LiZnC12 (P6/mmm), -1.6% biaxial strain in the (11-20) plane
functional: GGA-PBE
cell length a: 4.248 angstrom
c lattice constant: 11.60 angstrom
crystallographic density D_x: 1.964 g/cm³
average nearest-neighbor distance: 1.682 angstrom
shortest center-to-vertex distance in the C coordination polyhedron: 1.419 angstrom
maximum first-shell bond length around carbon: 1.429 angstrom

Sb2Se3, sheet, +4% uniaxial strain along a shortest lattice vector
functional: GGA-PBEsol
cell length a: 4.130 angstrom
b lattice parameter: 9.735 angstrom
average nearest-neighbor distance: 2.706 angstrom
distance between the outermost atomic planes: 5.986 angstrom
shortest center-to-vertex distance in the Sb coordination polyhedron: 2.616 angstrom
maximum first-shell bond length around antimony: 2.997 angstrom

NbTa2Ge6 (C222, no. 21)
functional: GGA-PBE
cell length a: 5.004 angstrom
b lattice parameter: 8.666 angstrom
c lattice constant: 6.806 angstrom
crystallographic density D_x: 10.02 g/cm³
average nearest-neighbor distance: 2.683 angstrom

V2WMoS8 (P-6m2), -1.5% biaxial strain in the (0001) plane
functional: rev-vdW-DF2
cell length a: 3.117 angstrom
c lattice constant: 24.33 angstrom
crystallographic density D_x: 5.175 g/cm³
average nearest-neighbor distance: 2.370 angstrom
shortest center-to-vertex distance in the V coordination polyhedron: 2.338 angstrom
maximum first-shell bond length around vanadium: 2.339 angstrom

Mo2SeTe3 (P3m1, no. 156), -0.5% (0001) biaxial strain
functional: rev-vdW-DF2
cell length a: 3.461 angstrom
c lattice constant: 13.93 angstrom
crystallographic density D_x: 7.510 g/cm³
average nearest-neighbor distance: 2.665 angstrom
shortest center-to-vertex distance in the Te coordination polyhedron: 2.715 angstrom
maximum first-shell bond length around tellurium: 2.727 angstrom

pyrite-type ruthenium diselenide
functional: PBE+D3(BJ)
cell length a: 5.935 angstrom
crystallographic density D_x: 8.228 g/cm³
average nearest-neighbor distance: 2.468 angstrom
minimum Ru–neighbor distance d_min: 2.468 angstrom
measured: a = 5.92 Å (C2 (pyrite type)), density = 8.25 g/cm³ (pyrite)

AuNaCs2Cl6 (I4/mmm, no. 139), under an applied pressure of 3 GPa
functional: GGA-PBE
cell length a: 7.062 angstrom
c lattice constant: 11.15 angstrom
crystallographic density D_x: 4.173 g/cm³
average nearest-neighbor distance: 2.626 angstrom
shortest center-to-vertex distance in the Cs coordination polyhedron: 3.539 angstrom
maximum first-shell bond length around cesium: 3.746 angstrom

ZnCd2MgTe4 (Cm, no. 8), +2% (001) biaxial strain
functional: GGA-PBE
cell length a: 15.51 angstrom
b lattice parameter: 4.672 angstrom
c lattice constant: 7.825 angstrom
crystallographic density D_x: 4.928 g/cm³
average nearest-neighbor distance: 2.784 angstrom
shortest center-to-vertex distance in the Cd coordination polyhedron: 2.852 angstrom

Cu2BaSe2 (I4/mmm, no. 139)
functional: GGA-PBEsol
cell length a: 3.990 angstrom
c lattice constant: 12.94 angstrom
crystallographic density D_x: 6.809 g/cm³
average nearest-neighbor distance: 2.649 angstrom
measured: a = 4.04 Å

SbNbN2Cl2 (R3m, no. 160)
functional: PBE+D3(BJ)
cell length a: 3.565 angstrom
c lattice constant: 28.41 angstrom
crystallographic density D_x: 4.997 g/cm³
average nearest-neighbor distance: 2.312 angstrom
shortest center-to-vertex distance in the Nb coordination polyhedron: 2.018 angstrom
maximum first-shell bond length around niobium: 2.082 angstrom

Ti3C2 MXene (P6_3/mmc, no. 194), under an applied pressure of 8 GPa
functional: GGA-PBEsol
cell length a: 2.998 angstrom
c lattice constant: 14.69 angstrom
crystallographic density D_x: 4.870 g/cm³
average nearest-neighbor distance: 2.055 angstrom
shortest center-to-vertex distance in the C coordination polyhedron: 2.032 angstrom
maximum first-shell bond length around carbon: 2.147 angstrom

HgSnSeTe (Pm, no. 6), +0.8% (100) biaxial strain
functional: rVV10
cell length a: 4.294 angstrom
b lattice parameter: 4.365 angstrom
c lattice constant: 12.63 angstrom
crystallographic density D_x: 7.377 g/cm³
average nearest-neighbor distance: 2.946 angstrom
shortest center-to-vertex distance in the Te coordination polyhedron: 3.028 angstrom

CdSnO2 (P4mm, no. 99), under an applied pressure of 1.5 GPa
functional: PBE+D3(BJ)
cell length a: 3.944 angstrom
c lattice constant: 4.177 angstrom
crystallographic density D_x: 6.724 g/cm³
average nearest-neighbor distance: 2.212 angstrom
shortest center-to-vertex distance in the O coordination polyhedron: 2.201 angstrom
maximum first-shell bond length around oxygen: 2.244 angstrom

Na3Ag3FeO4 (P63mc)
functional: PBE+U
cell length a: 9.117 angstrom
c lattice constant: 5.456 angstrom

In6Ag6Gd (C2/m, no. 12)
functional: PBE+U
cell length a: 13.81 angstrom
b lattice parameter: 5.846 angstrom
c lattice constant: 9.695 angstrom
lattice angle β of the conventional cell: 134.2 °

AlInSc3N5 (Imm2, no. 44)
functional: GGA-PBE
cell length a: 3.167 angstrom
b lattice parameter: 4.522 angstrom
c lattice constant: 15.76 angstrom
crystallographic density D_x: 5.102 g/cm³
average nearest-neighbor distance: 2.182 angstrom